Within rev-vdW-DF2, CrS2 (P-3m1) (-1.2% uniaxial strain along [1-100]) is found to have a calculated band gap of 0.00 eV.

Within DFT-LDA, Ge2 Pb1 Se4 Sn1 (Pm) is found to have a calculated smallest direct gap of 0.615 eV.

Hf1 O2 (I4/m) was studied in SevenNet-0 (machine-learned potential) (remark: doubtful), where its volume equals 14.7 Å³ per atom. Experimentally, Hf1 O2 (P21/c) has a volume of 11.53 Å³/atom (diffraction).

Within MEAM (force field), Ni2Fe3 (Immm) (remark: without LO-TO splitting) is found to have a top optical phonon of 269 cm⁻¹.

Within r2SCAN meta-GGA, A15 Ti3Au (+2% biaxial strain in the (001) plane) is found to have a density of states within about 0.2 eV of the Fermi level of 0.945 states/eV per atom, an energy relative to the unstrained cell of 10.87 meV/atom and a mean in-plane stress, positive in tension of 5.392 GPa.

CSi3O8 (Cmmm) was studied in DFT (PBE), where its density equals 3.995 g/cm³, its mean distance to the nearest neighbour equals 1.689 Å, its lattice constant a equals 5.973 Å, its lattice constant b equals 6.029 Å, its lattice constant c equals 5.176 Å and its mean distance from the C site to its 6 nearest neighbours equals 1.704 Å.

Within DFT-LDA, Ge2 Mn1 Mo1 (P2_1) (-2% biaxial strain in the (001) plane) is found to have a net moment of 0.53 μB per atom.

Cu1 O1 (Fm-3m) was studied in r2SCAN meta-GGA, where its volume equals 9.2 Å³ per atom. When Cu1 O1 (C2/c) is measured, the volume is 10.11 Å³/atom (diffraction).

Within PBEsol0, TaN (I41md) is found to have a calculated smallest direct gap of 1.887 eV.

51R-SiC (+1% biaxial strain in the (0001) plane) was studied in EDIP (force field), where its volume equals 10.5 Å³ per atom. Measurements on unstrained SiC (51-layer polytype, R3m) find a volume of 10.34 Å³/atom (diffraction).

Within r2SCAN+rVV10, Cl2 I2 Mn1 Ni1 (Cm) is found to have a largest spin moment on one atom of 4.473 μB.

Within DFT (PBE), Br1 Cl2 K3 (P-6m2) is found to have an energy of formation of -1.89 eV per atom.

ordered Hf0.25Zr0.75C (C2/m) (+3% biaxial strain in the (010) plane) was studied in DFT (PBEsol), where its density of states within about 0.2 eV of the Fermi level equals 0.152 states/eV per atom.

Al1 O4 Ta1 (Cmmm) (+2% biaxial strain in the (100) plane) was studied in DFT (PBEsol), where its volume equals 10.7 Å³ per atom. When unstrained Al1 O4 Ta1 (C2/m) is measured, the volume is 11.73 Å³/atom (diffraction).

N2 Se1 Ti2 (Cmc2_1) was studied in SevenNet-l3i5+D3(BJ) (machine-learned potential), where its lowest optical phonon at the zone centre (negative if imaginary) equals 39.16 cm⁻¹.

Within DFT (PBE), B2 GaCo (Pm-3m) is found to have a density of states within about 0.2 eV of the Fermi level of 0.630 states/eV per atom and a mean Fermi velocity of 2.654 10⁵ m/s.